{"compound": "hexagonal close-packed elemental lead(0001) surface", "method": "DFT-r2SCAN", "work function [eV]": 3.88, "experimental value": "Pb (Fm-3m): work function = 4.15 eV (photoelectric)"}
{"compound": "40% GaSe-alloyed InSe:Cd (N_Cd = 10^16.7 cm⁻³, T_growth = 650 °C, anion share = 0.89)", "method": "VASP (PBEsol with hybrid band edges)", "remark": "in holes, at the solubility limit", "log10 of the doping limit per cm³": 16.19}
{"compound": "Be2SrSi2O7", "space_group": "Pmn2_1", "method": "DFT-PBEsol", "volume [Å³ per atom]": 10.6}
{"compound": "Au3K3As2", "space_group": "P-3m1", "method": "DFT-HSE06", "computed band gap [eV]": 2.10}
{"compound": "Ag3PO4 (trisilver phosphate)", "space_group": "P-43n", "method": "a fit to the RPA's screening (on r2SCAN's bands)", "inverse range of the screening [Å⁻¹]": 1.42}
{"compound": "ZnRu3Ba2P4", "space_group": "P4/nmm", "method": "r2SCAN+rVV10", "formation energy [eV per atom]": -0.85}
{"compound": "Si: the Si(001) surface with 1 Ga and 3 H added, structure 65fbe1", "method": "DFT-r2SCAN", "energy from the start [eV]": -0.36}
{"compound": "ThOS (thorium oxide sulfide)", "space_group": "P4/nmm", "system": "(001) face", "method": "DFT-r2SCAN", "surface energy [J/m²]": 0.57}
{"compound": "Cs3Bi2Cl9", "space_group": "P-3m1", "method": "DFT-HSE06", "computed least direct gap [eV]": 3.84, "experimental value": "Cs3Bi2Cl9 (Pnma): smallest direct gap = 4.42 eV (295 K, continuum onset)"}
{"compound": "ordered ZnZr0.5Ti0.5N2", "space_group": "Pc", "method": "HSE06+D3", "computed band gap [eV]": 2.68}
{"compound": "BeW2S7", "space_group": "C2", "method": "r2SCAN+rVV10", "volume [Å³ per atom]": 27.2}
{"compound": "BaTh2Au2", "space_group": "I4/mmm", "system": "(001) surface", "method": "DFT-r2SCAN", "work function [eV]": 2.06}
{"compound": "C paired with Si in Ga30In6N36", "method": "VASP (HSE06 on PBE+U geometries)", "level above the valence edge [eV]": 0.4932, "barrier to hole capture [eV]": 0.0130, "luminescence energy [eV]": 1.74, "radiative electron capture coefficient [10⁻¹³ cm³/s]": 1.89}
{"compound": "MgTl2S2", "space_group": "Ibam", "method": "r2SCAN+rVV10", "computed band gap [eV]": 1.67}
{"compound": "CuBeBr3", "space_group": "P2221", "system": "Se on Br's site", "method": "the study of a defect (r2SCAN+rVV10, against HSE06's band edges)", "defect's formation energy in mid-gap, under the growth that favours it [eV]": -0.05, "peak energy of the acceptor's emission [eV]": 1.66, "defect's classical barrier to capture [eV]": 3.92}
{"compound": "Zn2P2Se6 (zinc phosphorus triselenide)", "space_group": "R-3", "method": "HSE06+D3", "formation energy [eV per atom]": -0.40}